Computed values

## rock-salt BaO
PBEsol results
theoretical density: 6.158 g cm⁻³
average nearest-neighbor distance ⟨dNN⟩: 2.745 angstrom
lattice parameter along the a axis: 5.489 angstrom
avg. NN distance at the O site (6 neighbors): 2.745 angstrom
experimental value: density = 5.992 g/cm³ (rock salt, 298 K, X-ray density), a = 5.523 Å (face-centred cubic)

## CdHgS2 [R3m]
PBEsol results
theoretical density: 6.228 g cm⁻³
average nearest-neighbor distance ⟨dNN⟩: 2.533 angstrom
lattice parameter along the a axis: 4.147 angstrom
unit-cell edge length c: 20.25 angstrom
avg. NN distance at the Hg site (4 neighbors): 2.545 angstrom

## ordered W0.75Mo0.25 [No. 221]
r²SCAN results
theoretical density: 16.68 g cm⁻³
average nearest-neighbor distance ⟨dNN⟩: 2.835 angstrom
lattice parameter along the a axis: 4.010 angstrom
avg. NN distance at the Mo site (12 neighbors): 2.835 angstrom

## cubic double perovskite WZnBa2O6
PBEsol results
theoretical density: 7.776 g cm⁻³
average nearest-neighbor distance ⟨dNN⟩: 2.135 angstrom
lattice parameter along the a axis: 8.090 angstrom
avg. NN distance at the Zn site (6 neighbors): 2.115 angstrom
experimental value: a = 8.122 Å (experimental value quoted from Iwakura et al.)

## NbHfC2 [No. 129], 2/2 superlattice
PBEsol results
theoretical density: 10.58 g cm⁻³
average nearest-neighbor distance ⟨dNN⟩: 2.232 angstrom
lattice parameter along the a axis: 3.204 angstrom
unit-cell edge length c: 9.035 angstrom
mean separation ⟨d⟩ between hafnium and its 6 closest neighbors: 2.274 angstrom
mean separation ⟨d⟩ between niobium and its 6 closest neighbors: 2.252 angstrom

## bcc Li, (001) plane strained biaxially by -1.5%
PBEsol results
theoretical density: 0.571 g cm⁻³
average nearest-neighbor distance ⟨dNN⟩: 2.971 angstrom
shortest Li–X distance (X in the first shell): 2.971 angstrom
longest Li bond length in the first coordination shell: 2.971 angstrom
out-of-plane strain ε⊥ for the (001) orientation: 2.651 %
experimental value: unstrained Li (Im-3m): density = 0.53 g/cm³

## 2H-AgInO2 [P63/mmc]
PBEsol results
theoretical density: 7.213 g cm⁻³
average nearest-neighbor distance ⟨dNN⟩: 2.090 angstrom
lattice parameter along the a axis: 3.286 angstrom
unit-cell edge length c: 12.54 angstrom
avg. NN distance at the Ag site (2 neighbors): 2.059 angstrom

## L12 PdCu3 [Pm-3m], -0.8% biaxial strain in the (001) plane
PBEsol results
theoretical density: 10.17 g cm⁻³
average nearest-neighbor distance ⟨dNN⟩: 2.563 angstrom
shortest Cu–X distance (X in the first shell): 2.563 angstrom
longest Cu bond length in the first coordination shell: 2.587 angstrom
out-of-plane strain ε⊥ for the (001) orientation: 1.092 %

## beta-CuPd, (110) plane strained biaxially by -1.5%
PBEsol results
theoretical density: 11.06 g cm⁻³
average nearest-neighbor distance ⟨dNN⟩: 2.526 angstrom
shortest Cu–X distance (X in the first shell): 2.526 angstrom
longest Cu bond length in the first coordination shell: 2.574 angstrom
out-of-plane strain ε⊥ for the (110) orientation: 1.274 %

## SnMoSe4 [I-4]
PBEsol results
theoretical density: 4.931 g cm⁻³
average nearest-neighbor distance ⟨dNN⟩: 2.402 angstrom
lattice parameter along the a axis: 5.684 angstrom
unit-cell edge length c: 11.06 angstrom
avg. NN distance at the Mo site (4 neighbors): 2.332 angstrom

## YNaSe2 [No. 166]
PBEsol results
theoretical density: 4.493 g cm⁻³
average nearest-neighbor distance ⟨dNN⟩: 2.885 angstrom
lattice parameter along the a axis: 4.086 angstrom
unit-cell edge length c: 20.69 angstrom
avg. NN distance at the Se site (6 neighbors): 2.924 angstrom
experimental value: a = 4.118, c = 20.82 Å (α-NaFeO2 type, hexagonal axes)

## ZnBeS2 [No. 115]
PBEsol results
theoretical density: 3.464 g cm⁻³
average nearest-neighbor distance ⟨dNN⟩: 2.170 angstrom
mean separation ⟨d⟩ between zinc and its 4 closest neighbors: 2.297 angstrom
mean separation ⟨d⟩ between beryllium and its 4 closest neighbors: 2.128 angstrom

## PbLa3Te4 [No. 221]
PBEsol results
theoretical density: 7.103 g cm⁻³
average nearest-neighbor distance ⟨dNN⟩: 3.212 angstrom
lattice parameter along the a axis: 6.425 angstrom
mean separation ⟨d⟩ between lanthanum and its 6 closest neighbors: 3.212 angstrom
mean separation ⟨d⟩ between lead and its 6 closest neighbors: 3.212 angstrom

## pyrite-type RhTe2
PBEsol results
theoretical density: 8.950 g cm⁻³
average nearest-neighbor distance ⟨dNN⟩: 2.652 angstrom
lattice parameter along the a axis: 6.429 angstrom
avg. NN distance at the Rh site (6 neighbors): 2.652 angstrom
experimental value: density = 8.84 g/cm³ (pyrite, polycrystal), a = 6.441 Å (pyrite, low-temperature form)

## Mo3Ta [No. 123]
PBEsol results
theoretical density: 12.29 g cm⁻³
average nearest-neighbor distance ⟨dNN⟩: 2.730 angstrom
lattice parameter along the a axis: 3.161 angstrom
unit-cell edge length c: 6.338 angstrom
avg. NN distance at the Ta site (8 neighbors): 2.761 angstrom

## cubic TaKO3, (001) plane strained biaxially by +1.2%
r²SCAN results
theoretical density: 6.840 g cm⁻³
average nearest-neighbor distance ⟨dNN⟩: 2.172 angstrom
shortest Ta–X distance (X in the first shell): 1.990 angstrom
longest Ta bond length in the first coordination shell: 2.022 angstrom
out-of-plane strain ε⊥ for the (001) orientation: -0.422 %
experimental value: unstrained TaKO3 (cubic perovskite, Pm-3m): density = 7.022 g/cm³ (calculated from crystal structure)

## InNb2C MAX phase
PBEsol results
theoretical density: 8.381 g cm⁻³
average nearest-neighbor distance ⟨dNN⟩: 2.384 angstrom
lattice parameter along the a axis: 3.158 angstrom
unit-cell edge length c: 14.34 angstrom
avg. NN distance at the In site (12 neighbors): 3.087 angstrom
experimental value: density = 8.3 g/cm³ (theoretical density from lattice parameters), a = 3.172, c = 14.37 Å (powder)

## Pd
PBEsol results
theoretical density: 12.14 g cm⁻³
average nearest-neighbor distance ⟨dNN⟩: 2.741 angstrom
lattice parameter along the a axis: 3.876 angstrom
avg. NN distance at the Pd site (12 neighbors): 2.741 angstrom
experimental value: density = 12.02 g/cm³ (at STP), a = 3.89 Å (fcc)

## Nb2CuRu [No. 123]
PBEsol results
theoretical density: 9.607 g cm⁻³
average nearest-neighbor distance ⟨dNN⟩: 2.708 angstrom
lattice parameter along the a axis: 2.962 angstrom
unit-cell edge length c: 6.902 angstrom
avg. NN distance at the Nb site (14 neighbors): 2.890 angstrom

## SnPt2Y [No. 225]
PBEsol results
theoretical density: 13.04 g cm⁻³
average nearest-neighbor distance ⟨dNN⟩: 2.913 angstrom
lattice parameter along the a axis: 6.728 angstrom
avg. NN distance at the Pt site (8 neighbors): 2.913 angstrom

## Na [R-3m]
PBEsol results
theoretical density: 1.050 g cm⁻³
average nearest-neighbor distance ⟨dNN⟩: 3.592 angstrom
mean separation ⟨d⟩ between sodium and its 8 closest neighbors: 3.615 angstrom
experimental value: Na (β, bcc, Im-3m): density = 0.97 g/cm³ (293 K)

## NbN [I41md]
PBEsol results
theoretical density: 8.335 g cm⁻³
average nearest-neighbor distance ⟨dNN⟩: 2.205 angstrom
lattice parameter along the a axis: 2.885 angstrom
unit-cell edge length c: 10.24 angstrom
avg. NN distance at the N site (6 neighbors): 2.219 angstrom
experimental value: NbN (fcc, Fm-3m): density = 8.47 g/cm³

## Al4Os3Ru [No. 229]
PBEsol results
theoretical density: 12.10 g cm⁻³
average nearest-neighbor distance ⟨dNN⟩: 2.590 angstrom
lattice parameter along the a axis: 5.982 angstrom
mean separation ⟨d⟩ between osmium and its 8 closest neighbors: 2.590 angstrom
mean separation ⟨d⟩ between ruthenium and its 8 closest neighbors: 2.590 angstrom

## LaPS4 [No. 82]
PBEsol results
theoretical density: 4.020 g cm⁻³
average nearest-neighbor distance ⟨dNN⟩: 2.214 angstrom
lattice parameter along the a axis: 7.092 angstrom
unit-cell edge length c: 4.896 angstrom
avg. NN distance at the La site (4 neighbors): 3.089 angstrom